Compound  Space group  Case  measured  Theory  Result
K2CoPdF6  P4/mmm  with the lattice vectors of K2CoNiF6  -  DFT-LDA  max. atomic spin moment ms 2.341 μB
NaFeO2  C2/m  +1% equibiaxial strain in (001)  unstrained NaFeO2 (β, Pna21): ordered moment 4.2 μB (for Fe, 290 K)  r²SCAN  max. atomic spin moment ms 4.058 μB
CdI2-type CoBr2  -  -  ordered moment 2.8 μB (for Co, neutron diffraction)  rev-vdW-DF2  max. atomic spin moment ms 2.410 μB
Ca3Pd6NiP4  C2/m  -  -  GGA-PBE  max. atomic spin moment ms 0.000 μB
MnP-type FeP  Pnma  +3.38% shear strain between [010] and [001]  unstrained FeP (MnP-type orthorhombic, helimagnetic, Pnma): ordered moment 0.46 μB (for Fe, neutron diffraction)  GGA-PBEsol  max. atomic spin moment ms 0.591 μB; strain energy 6.482 meV atom⁻¹; σ_shear 5.523 GPa
CoCO3  R-3c  -  -  PBE+U  max. atomic spin moment ms 2.765 μB
NaCrP2O7  P21  -  -  PBE+U  max. atomic spin moment ms 2.920 μB
GaFeO3  R3c  on the lattice of InFeO3  unstrained GaFeO3 (Pc2_1n, Pna21): ordered moment 4.5 μB (for Fe, Fe2 site)  r²SCAN  max. atomic spin moment ms 4.143 μB
BaNi2P2O8  R-3  +1.5% equibiaxial strain in (10-10)  unstrained BaNi2P2O8 (R-3): ordered moment 2 μB (for Ni, 4.2 K, neutron diffraction)  vdW-DF-cx  max. atomic spin moment ms 1.548 μB
rhombohedral FeF3  R-3c  [11-20], [1-100] shear strain component = +3.38%  unstrained FeF3 (rhombohedral, R-3c): ordered moment 4.45 μB (for Fe, neutron diffraction)  PBEsol+U  max. atomic spin moment ms 4.320 μB; strain energy 1.770 meV atom⁻¹; σ_shear 1.430 GPa
MnSnAs  Fddd  -  -  GGA-PBE  max. atomic spin moment ms 2.650 μB
CaNb5VO16  Amm2  -  -  PBE+U  max. atomic spin moment ms 0.000 μB
Co3PO7  R3m  -  -  PBE+U  max. atomic spin moment ms 2.990 μB
SrV4O8  C2/m  -  -  r²SCAN  max. atomic spin moment ms 1.730 μB
Zr3Fe3SnSi5  Immm  -  -  GGA-PBE  max. atomic spin moment ms 1.240 μB
SbTiO3  R3m  -  -  LAK  max. atomic spin moment ms 0.859 μB
MnCr2O4  I41md  -  -  GGA-PBEsol  max. atomic spin moment ms 4.198 μB
Cs3LaV2O8  P21/m  -  -  r²SCAN  max. atomic spin moment ms 0.000 μB
CrFe3O6  R3  -2% biaxial strain in the (0001) plane  -  GGA-PBEsol  max. atomic spin moment ms 3.567 μB
Ti3ReS8  P-6m2  -  -  WC  max. atomic spin moment ms 0.001 μB
Ca5Co17Ge6Si2  Amm2  -  -  GGA-PBE  max. atomic spin moment ms 1.320 μB
MnFeP2Te6  -  isolated sheet  -  HSE  max. atomic spin moment ms 4.348 μB
NiBr2  -  isolated sheet  -  PBEsol+U  max. atomic spin moment ms 1.592 μB
Ba6Mn5O15  R3  -  -  PBE+U  max. atomic spin moment ms 4.560 μB